Computed values

crystal	space group	system	functional	result	experimental value
trigonal InAl5N3P3	P3m1, No. 156	neutral interstitial N, periodic cell with 48 atoms	DFT-r2SCAN	density of states within about 0.4 eV of the Fermi energy 0.123 states/eV per atom	-
Zr2TaMoC4	P1	-	HSE03+SOC	density of states within about 0.4 eV of the Fermi energy 0.314 states/eV per atom	-
orthorhombic Pd4Ni2Ge2Si	Amm2, No. 38	Au replacing Pd (site 1 of 3), site fraction 1/16	r2SCAN+rVV10+SOC	density of states within about 0.4 eV of the Fermi energy 0.235 states/eV per atom	-
tetragonal RhPdCu6	P4/mmm, No. 123	neutral vacancy on the Cu sublattice (next to 8 Cu and 4 Pd), periodic cell with 32 atoms	SG4	density of states within about 0.4 eV of the Fermi energy 0.716 states/eV per atom	-
La6Sn2NO	Fm-3m	P substituting for N, 1 in 4	mBEEF	density of states within about 0.4 eV of the Fermi energy 0.821 states/eV per atom	-
orthorhombic Li2Tl	Cmcm, No. 63	-	DFT-HSE06	density of states within about 0.4 eV of the Fermi energy 0.259 states/eV per atom	-
tetragonal Pt3Cu2Al3	P4mm, No. 99	neutral vacancy on the Cu sublattice (next to 4 Al and 8 Pt), periodic cell with 32 atoms	TM	density of states within about 0.4 eV of the Fermi energy 0.379 states/eV per atom	-
Heusler NbCo2Al	Fm-3m, No. 225	-	DFT-PBEsol	density of states within about 0.4 eV of the Fermi energy 0.508 states/eV per atom; maximum local spin moment 1.014 Bohr magnetons	ordered moment = 0.67 μB (for Co)
hexagonal Hf5Si3	P63/mcm, No. 193	-	BEEF-vdW	density of states within about 0.4 eV of the Fermi energy 0.506 states/eV per atom	-
monoclinic Sb3AsTe3	C2/m, No. 12	neutral Te-on-Sb antisite defect (site 3 of 3), periodic cell with 42 atoms	TM	density of states within about 0.4 eV of the Fermi energy 0.262 states/eV per atom	-
hexagonal Ce3FeAlS7	P63, No. 173	-	PBEsol+SOC	density of states within about 0.4 eV of the Fermi energy 1.933 states/eV per atom; maximum local spin moment 2.159 Bohr magnetons; maximum magnitude of the site-projected orbital moment 0.608 Bohr magnetons	-
tetragonal Pt3Al	I4/mcm, No. 140	W replacing Al, site fraction 1/8	HISS	density of states within about 0.4 eV of the Fermi energy 0.372 states/eV per atom	-